Formula & Symmetry & Case & Functional & Calculated energy gap [eV] & observed \\
\hline
MgZn2O3 & P3m1 & +1.2% uniaxial strain along [11-20] & evGW0@r2SCAN & 3.43 & MgZn2O3 (alloy, P63mc): band gap = 3.99 eV (film, optical transmission) \\